crystal	symmetry	observed	functional	bulk modulus [GPa]
tetragonal SrWO$_{4}$	-	bulk modulus = 63 GPa (scheelite, powder, ADXRD in diamond-anvil cell)	DFT-r2SCAN	74
rhombohedral Tl$_{2}$BiSbTe$_{4}$	R$\bar{3}$m	-	r²SCAN+rVV10	35
tetragonal CoSn$_{2}$	I4/mcm	-	DFT-r2SCAN	105
orthorhombic YRhGe	Pnma	-	DFT-r2SCAN	127
orthorhombic Ba$_{4}$Nd$_{2}$Cu$_{6}$O$_{13}$	Pmmm	-	DFT-r2SCAN	108
tetragonal Ra$_{4}$Hf$_{3}$O$_{10}$	I4/mmm	-	DFT-r2SCAN	133
rhombohedral As$_{2}$Te$_{2}$S	R$\bar{3}$m	-	r²SCAN+rVV10	37
rhombohedral V$_{2}$NH	R$\bar{3}$m	-	DFT-r2SCAN	272
cubic Cs$_{2}$GeCl$_{6}$	Fm$\bar{3}$m	-	r²SCAN+rVV10	16
Gd2Co7-type Th$_{2}$Fe$_{7}$	-	-	DFT-r2SCAN	116
monoclinic TiV$_{3}$O$_{9}$	C2/m	-	r²SCAN+U	133
TaReSi	Ima2	-	DFT-r2SCAN	274